First-principles data

* Zn₂TeO₅ (#15): HSE06+D3 calculated minimum direct energy gap 3.53 eV, calculated Eg^SOC 3.38 eV, ρ 6.42 g/cm3, E_compound − E_competing phases 14 meV/atom
* FeSi4P4 (P1): hybrid DFT (HSE06) calculated minimum direct energy gap 2.08 eV [measured: smallest direct gap = 1.29 eV (powder, diffuse reflectance)]
* BaAu₂SnSe₄ (#23): hybrid DFT (HSE06) calculated minimum direct energy gap 1.74 eV, calculated Eg^SOC 1.58 eV, ρ 6.63 g/cm3, E_compound − E_competing phases 11 meV/atom
* ordered BiTe₀.₅S₂.₅ (#59): hybrid DFT (HSE06) calculated minimum direct energy gap 0.85 eV
* Cu2AlBSe4 (I-4): hybrid DFT (HSE06) calculated minimum direct energy gap 2.64 eV, calculated Eg^SOC 2.58 eV
* SrLaMgTaO₆ (#4): hybrid DFT (HSE06) calculated minimum direct energy gap 5.92 eV
* ordered Mg₀.₇₅Hg₀.₂₅O (#221): hybrid DFT (HSE06) calculated minimum direct energy gap 3.50 eV
* Mg2NF (I41/amd): hybrid DFT (HSE06) calculated minimum direct energy gap 3.70 eV
* PZT 50/50 (#107): DFT (r2SCAN) calculated minimum direct energy gap 3.06 eV
* ordered Mg₀.₅Zn₀.₅O (#26): hybrid DFT (HSE06) calculated minimum direct energy gap 3.89 eV [measured: Mg0.5Zn0.5O (alloy, P63mc): band gap = 4.5 eV (film)]
* orthorhombic iodine: hybrid DFT (HSE06) calculated minimum direct energy gap 1.97 eV [measured: band gap = 1.3 eV]
* Bi₇O₆F₉ (#39): hybrid DFT (HSE06) calculated minimum direct energy gap 4.36 eV
* monoclinic barium magnesium disilicate: hybrid DFT (HSE06) calculated minimum direct energy gap 6.40 eV, calculated Eg^SOC 6.25 eV [measured: Ba2MgSi2O7 (phase not stated): band gap = 7.44 eV (approximate, host of Eu-doped phosphor, photoluminescence excitation)]
* ordered Ba₀.₅Ca₀.₅O (#141): hybrid DFT (HSE06) calculated minimum direct energy gap 3.89 eV
* SrSn₂O₃ (#54): r2SCAN+rVV10 calculated minimum direct energy gap 2.43 eV
* Ag₃PTe₄ (#31): hybrid DFT (HSE06) calculated minimum direct energy gap 0.63 eV